First-principles data

PBE+D3(BJ) gives In2SeS [P-6m2] a bulk modulus K of 28 GPa.

revPBE gives IrAl2 [P4/mmm, #123] a bulk modulus K of 146 GPa.

PET-OMat-S (machine-learned potential) gives ordered Hg0.5Cd0.5S [P3m1, #156] a bulk modulus K of 51 GPa.

DFT (PBE) gives GaBP2 [P-4m2, #115] a bulk modulus K of 109 GPa.

PBE+D3(BJ) predicts that ordered AlSe0.5S0.5 [R3m, #160] has a bulk modulus K of 33 GPa.

PET-OMat-S (machine-learned potential) predicts that CuGaSTe [Pm, #6] has a bulk modulus K of 21 GPa.

MACE-MPA-0 (machine-learned potential) gives NiFeCo [I4mm] a bulk modulus K of 173 GPa. In the lab, NiFeCo (alloy, Fm-3m) shows a bulk modulus of 177 GPa (from single-crystal sound velocities).

PET-OMat-S (machine-learned potential) gives Al5Sb4Bi [R3m] a bulk modulus K of 46 GPa.

DFT (PBEsol) predicts that Cd3SSe2 [I-4m2, #119] has a bulk modulus K of 55 GPa.

MACE-MPA-0 (machine-learned potential) gives OsTeSe [Pmn21, #31] (lattice parameters set to FeTeSe values) a bulk modulus K of 272 GPa.

EAM (force field) predicts that TiWCoAl5 [P4/mmm, #123] has a bulk modulus K of 120 GPa.

PET-OMat-S (machine-learned potential) gives Ti3Ni3Al2 [Pm, #6] a bulk modulus K of 128 GPa.